Cs2PdHgCl6 (I4/mmm): calculated and measured properties

Lattice constant c: calculated: hybrid DFT (HSE06) 11.08 Å; DFT (r2SCAN) 10.76 Å; DFT (PBE) 10.98 Å | expt.: 10.874 Å (diffraction)
Volume: calculated: hybrid DFT (HSE06) 31.89 Å³/atom; r2SCAN+rVV10 28.89 Å³/atom; DFT (r2SCAN) 30.17 Å³/atom; PW91 31.3 Å³/atom; SevenNet-0 (machine-learned potential) 32.97 Å³/atom; DFT (PBE) 32.18 Å³/atom; DFT (PBEsol) 28.78 Å³/atom; PET-OMAD-S+D3(BJ) (machine-learned potential) 26.86 Å³/atom | expt.: 30.03 Å³/atom (diffraction)
Lattice constant a: calculated: hybrid DFT (HSE06) 7.583 Å; DFT (r2SCAN) 7.491 Å; DFT (PBE) 7.661 Å | expt.: 7.432 Å (diffraction)